Formula, Symmetry, System, Theory, Result, measured
FeTe, Cmme, -, rev-vdW-DF2, density 6.978 g/cm³; mean distance to the nearest neighbour 2.532 Å; lattice constant a 5.185 Å; lattice constant b 5.364 Å; lattice constant c 6.278 Å; mean distance from the Te site to its 4 nearest neighbours 2.532 Å, FeTe (P4/nmm): density = 6.8 g/cm³
InGaSe3 (indium gallium selenide), I4/mcm, -, PBEsol, density 6.033 g/cm³; mean distance to the nearest neighbour 2.592 Å; lattice constant a 6.885 Å; lattice constant c 9.788 Å; mean distance from the Se site to its first shell of neighbours 2.691 Å, -
ordered MgTe0.5S0.5, P4/mmm, -, PBE, density 3.841 g/cm³; mean distance to the nearest neighbour 2.808 Å; lattice constant a 4.004 Å; lattice constant c 5.617 Å; mean distance from the Mg site to its 6 nearest neighbours 2.824 Å, -
Al4C2Ge, R3m, -, PBE, density 3.325 g/cm³; mean distance to the nearest neighbour 2.138 Å; lattice constant a 3.230 Å; lattice constant c 33.92 Å; mean distance from the Ge site to its 4 nearest neighbours 2.885 Å, -
TaGaSi (tantalum gallium silicide), P3212, -, PBEsol, density 10.12 g/cm³; mean distance to the nearest neighbour 2.632 Å; lattice constant a 4.863 Å; lattice constant c 6.698 Å; mean distance from the Ga site to its 10 nearest neighbours 2.743 Å, -
BaSrTiSnO6, F-43m, -, PBEsol, density 6.226 g/cm³; mean distance to the nearest neighbour 2.147 Å; lattice constant a 8.042 Å; mean distance from the Ti site to its 6 nearest neighbours 1.960 Å, -
half-Heusler MnPtSn, F-43m, -, PBE, density 10.18 g/cm³; mean distance to the nearest neighbour 2.694 Å; lattice constant a 6.220 Å; mean distance from the Sn site to its 4 nearest neighbours 2.694 Å, "a = 6.25 Å (cubic half-Heusler, 300 K, powder XRD)"
Mg2SiO4, I4/mmm, -, PBE, density 3.563 g/cm³; mean distance to the nearest neighbour 1.820 Å; lattice constant a 3.498 Å; lattice constant c 10.72 Å; mean distance from the Mg site to its 9 nearest neighbours 2.376 Å, "Mg2SiO4 (forsterite, Pnma): density = 3.22 g/cm³ (theoretical density)"
ordered Hf0.5Zr0.5Se2, I41/a, -, PBE, density 6.646 g/cm³; mean distance to the nearest neighbour 2.624 Å; lattice constant a 6.561 Å; lattice constant c 13.59 Å; mean distance from the Se site to its 2 nearest neighbours 2.683 Å, -
ordered In0.5Al0.5N, P-6m2, -, PBEsol, density 5.601 g/cm³; mean distance to the nearest neighbour 2.053 Å; lattice constant a 3.555 Å; lattice constant c 4.600 Å; mean distance from the In site to its 3 nearest neighbours 2.053 Å, -
MoWO5, I4mm, -, PBE, density 4.741 g/cm³; mean distance to the nearest neighbour 1.882 Å; lattice constant a 5.266 Å; lattice constant c 9.087 Å; mean distance from the Mo site to its 5 nearest neighbours 1.904 Å, -
rock-salt vanadium carbide, Fm-3m, +0.8% biaxial strain parallel to (001), PBEsol, density 5.864 g/cm³; mean distance to the nearest neighbour 2.058 Å; shortest distance from C to its first shell of neighbours 2.058 Å; longest distance from C to its first shell of neighbours 2.081 Å; strain normal to the (001) plane -0.309 %, unstrained VC (Fm-3m): density = 5.8 g/cm³ (given as specific gravity)
TiTaSe2Te2, Pm, -, PBE, density 6.508 g/cm³; mean distance to the nearest neighbour 2.646 Å; lattice constant a 6.295 Å; lattice constant b 3.622 Å; lattice constant c 7.188 Å; β of the conventional cell 92.33 °, -
intermetallic Mn3Ni5, Im-3m, -, PBEsol, density 8.363 g/cm³; mean distance to the nearest neighbour 2.454 Å; lattice constant a 5.667 Å; mean distance from the Ni site to its 8 nearest neighbours 2.454 Å, -
ordered Ga0.5In1.5O3, R-3, -, PBE, density 6.553 g/cm³; mean distance to the nearest neighbour 2.075 Å; lattice constant a 5.435 Å; lattice constant c 15.16 Å; mean distance from the In site to its 6 nearest neighbours 2.229 Å, -
MoOsSe2Te2, P2/m, -, PBE, density 8.710 g/cm³; mean distance to the nearest neighbour 2.569 Å; lattice constant a 5.521 Å; lattice constant b 3.744 Å; lattice constant c 6.458 Å; β of the conventional cell 93.00 °, -